Calculated properties

Task: estimate the PBEsol+DMFT result for kesterite-type Cu₂MnSnS₄ (remark: not the ground state).
Answer: calculated band gap 0.65 eV
In experiments on Cu2MnSnS4 (stannite, I-42m), the band gap is 1.59 eV (direct).

Q: What does HSE06 hybrid DFT give for Ge3Se2S in P-1?
A: The calculated band gap is 0.32 eV.

Q: What does DFT-LDA give for KRb3In4Pb2Sn2 in I4mm?
A: The calculated band gap is 0.00 eV.

Task: estimate the HSE06 hybrid DFT result for rhombohedral zirconium boride (Zr₂B) in #166.
Answer: calculated band gap 0.00 eV

Q: What does r2SCAN meta-GGA give for hexagonal Hf₆PtAl₂ intermetallic in #189 (external pressure of 6 GPa)?
A: The calculated band gap is 0.00 eV.

Q: What does HISS give for monoclinic InGa₂S₂Se in #8?
A: The calculated band gap is 2.44 eV.

Task: estimate the MN15 result for trigonal zirconium platinum sulfide (Zr₂PtS₆) in #164 (+3% [11̄00] uniaxial strain).
Answer: calculated band gap 2.81 eV

Task: estimate the HSE06 hybrid DFT result for titanium nitride (TiN) (ε_biax = -1% in the (111) plane).
Answer: calculated band gap 0.00 eV
In the lab, unstrained TiN (rock-salt (B1), Fm-3m) shows a band gap of 0 eV (a metal, no gap).

Task: estimate the r2SCAN-L result for TiAg2In in Fm-3m.
Answer: calculated band gap 0.00 eV

Q: What does HSE06 hybrid DFT give for WRu2Zn in Fm-3m (at 10 GPa)?
A: The calculated band gap is 0.00 eV.

Task: estimate the ωB97X result for trigonal Hg₃Ga₃Te₂SeI₃ in #157.
Answer: calculated band gap 5.57 eV

Task: estimate the HSEsol+SOC result for La2HfO5 in Cmcm.
Answer: calculated band gap 4.93 eV

Q: What does HSE06 hybrid DFT give for orthorhombic In₅GaP₄Sb₂ in #21 (+1% strain along [010], no Poisson relaxation)?
A: The calculated band gap is 0.60 eV.

Q: What does r2SCAN+D4 give for roquesite (CuInS₂) (under biaxial strain of -3% in the (100) plane, other dimensions fixed)?
A: The calculated band gap is 0.55 eV.
Experimentally, unstrained CuInS2 (chalcopyrite, I-42d) has a band gap of 1.53 eV (300 K).

Task: estimate the HSE06 hybrid DFT result for monoclinic lithium magnesium bismuth oxide (Li₃Mg₂BiO₆) in #12.
Answer: calculated band gap 3.91 eV

Task: estimate the r2SCAN meta-GGA result for HfNiRhIn in F-43m (on the lattice of HfRuRhIn).
Answer: calculated band gap 0.00 eV

Task: estimate the TPSSh result for orthorhombic CuGeO₃ in #51 (-0.5% [010] uniaxial strain) (remark: not the ground state).
Answer: calculated band gap 1.91 eV
In experiments on unstrained CuGeO3 (orthorhombic chain germanate, Pmma), the band gap is 3.5 eV (optical absorption).

Task: estimate the PBEsol+DMFT result for orthorhombic Nb₂Pd intermetallic in #69 (ε_biax = -0.5% in the (100) plane).
Answer: calculated band gap 0.00 eV

Task: estimate the HSE06 hybrid DFT result for TcPd2PtO6 in Cmmm.
Answer: calculated band gap 0.00 eV

Task: estimate the HSE06 hybrid DFT result for V5RuGe2 in P-4m2.
Answer: calculated band gap 0.00 eV

Task: estimate the MS-PBEl result for hexagonal titanium selenide (Ti₂Se) in #194.
Answer: calculated band gap 0.00 eV

Task: estimate the QSGW result for trigonal Ge₂Si in #156.
Answer: calculated band gap 0.99 eV

Task: estimate the r2SCAN meta-GGA result for NaLaVO4 in P4/nmm (-0.75% uniaxial strain along [001]) (remark: not the ground state).
Answer: calculated band gap 0.27 eV

Task: estimate the HSE12 result for tetragonal MoB.
Answer: calculated band gap 0.00 eV
Experimentally, it has a band gap of 0 eV (α, metallic, no gap).

Q: What does revTPSS give for α-WP₂?
A: The calculated band gap is 0.00 eV.
In experiments on WP2 (Cmc21), the band gap is 0 eV (a metal, no gap).

Task: estimate the DFT-LDA result for hexagonal zirconium sulfide (Zr₂S) in #194 (+1.5% [0001] uniaxial strain).
Answer: calculated band gap 0.00 eV

Q: What does TASK give for Ca2AuP in R3m?
A: The calculated band gap is 0.99 eV.

Q: What does r2SCAN meta-GGA give for orthorhombic ordered Ta₀.₅Nb₀.₅GeSi in #38?
A: The calculated band gap is 0.00 eV.

Task: estimate the r2SCAN+D4 result for B4PAs2Sb in R3m.
Answer: calculated band gap 0.69 eV

Task: estimate the GW (G0W0 from r2SCAN) result for Cs2CaCd2Se4 in C2/m.
Answer: calculated band gap 2.98 eV

Q: What does DFT (PBEsol) give for W2Mo3N5 in P-6m2?
A: The calculated band gap is 0.00 eV.

Q: What does r2SCAN meta-GGA give for orthorhombic CsNa₂Bi intermetallic in #59?
A: The calculated band gap is 0.39 eV.